A15 Cr3Ge
functional: PBEsol+DMFT
calculated band gap Eg: 0.0 eV
observed: band gap = 0 eV (A15, a metal, no gap)

monoclinic Bi5SbSe2Te7 (Cm, monoclinic)
functional: rVV10
remark: doubtful: the gap is so narrow that the bands may be crossed or inverted
calculated band gap Eg: 0.1 eV

trigonal AuCuPdSn2 (P3m1, trigonal)
functional: AM05
calculated band gap Eg: 0.0 eV

hexagonal B6CrHf2(10-10) (P6/mmm, hexagonal), 18.4 Å thick film
functional: HSE06
calculated band gap Eg: 0.0 eV

orthorhombic O6Ta2Zn(100) (Imm2, orthorhombic), 11.3 Å thick film
functional: PBEsol
calculated band gap Eg: 3.5 eV
observed: bulk O6Ta2Zn (Pbcn): band gap = 4.36 eV

hexagonal BrCs(10-10) (P6_3/mmc, hexagonal), 12.9 Å thick film
functional: HSE12
calculated band gap Eg: 5.1 eV
observed: bulk BrCs (Pm-3m): band gap = 7.3 eV

orthorhombic BPt2 (Pnnm, orthorhombic)
functional: HSE06
calculated band gap Eg: 0.0 eV

hexagonal Co(0001) (P6/mmm, hexagonal), 10.4 Å thick film
functional: TASK
calculated band gap Eg: 0.0 eV
observed: bulk Co (P63/mmc): band gap = 0 eV (a metal, no gap)

cubic F6FeY (Fm-3m, cubic)
functional: HISS
calculated band gap Eg: 6.6 eV

CaCl4CsRb, (100)-oriented slab, ≈8-Å-thick layer
functional: HSEsol
calculated band gap Eg: 5.7 eV

monoclinic AsBa2Bi5 (Cm, monoclinic)
functional: LDA
calculated band gap Eg: 0.0 eV

orthorhombic Au2MgPd3 (Cmmm, orthorhombic)
functional: PBEsol
calculated band gap Eg: 0.0 eV

Ta3Ru4Al (P4/mmm), (110) surface, 6.5 Å film
functional: HSE06
calculated band gap Eg: 0.0 eV

hexagonal CaY3(10-11) (P6_3/mmc, hexagonal), 8.5 Å thick film
functional: HSE06
calculated band gap Eg: 0.0 eV

Hf3Pd2NiGaAl2 (Amm2), (010) surface, 6.1 Å film
functional: HSE06
calculated band gap Eg: 0.0 eV

Pd4AuZn5 (P4/mmm), (110) surface, 4.1 Å film
functional: HSE06
calculated band gap Eg: 0.0 eV

Ni7Cu3 (C2/m), (110) surface, 10.1 Å film
functional: HSE06
calculated band gap Eg: 0.0 eV

HfTa4Si3 (I4/mcm)
functional: HSE12s
calculated band gap Eg: 0.0 eV

rhombohedral Ga2InRhSc4(10-10) (R-3m, rhombohedral), 5.5 Å thick film
functional: HSE12s
calculated band gap Eg: 0.0 eV

orthorhombic In2Se (Cmcm, orthorhombic)
functional: PBEsol
calculated band gap Eg: 0.0 eV

orthorhombic Mo2NbW(100) (Immm, orthorhombic), 11.1 Å thick film
functional: optB88-vdW
calculated band gap Eg: 0.0 eV

rhombohedral GaIn8Sn6(0001) (R-3, rhombohedral), 12.7 Å thick film
functional: r2SCAN
calculated band gap Eg: 0.0 eV

TiMo2Al (F-43m), (110) surface, 6.6 Å film
functional: HSE06
calculated band gap Eg: 0.0 eV

NbMoSe3Te (Pmn21), sheet, 2 layers
functional: HSE06+D3(BJ)
calculated band gap Eg: 0.0 eV

tetragonal AlBi2Ga (I-42d, tetragonal)
functional: r2SCAN
calculated band gap Eg: 0.0 eV

tetragonal GdOs2Si2 (I4/mmm, tetragonal)
functional: HSE06
calculated band gap Eg: 0.0 eV

monoclinic AlMg3Zn(100) (C2/m, monoclinic), 10.4 Å thick film
functional: PBEsol
calculated band gap Eg: 0.0 eV

rhombohedral Be3STe3Zn (R3m, rhombohedral)
functional: B1WC
calculated band gap Eg: 2.6 eV

monoclinic Au6BiSn2 (C2/c, monoclinic)
functional: HSE06
calculated band gap Eg: 0.0 eV

tetragonal Co5Si (P4/mmm, tetragonal)
functional: HSE06
calculated band gap Eg: 0.0 eV

monoclinic SSeTeZn3 (Cc, monoclinic)
functional: HSE06
calculated band gap Eg: 2.3 eV

W2S3Te (P2/m)
functional: HSE06+D3(BJ)
calculated band gap Eg: 1.1 eV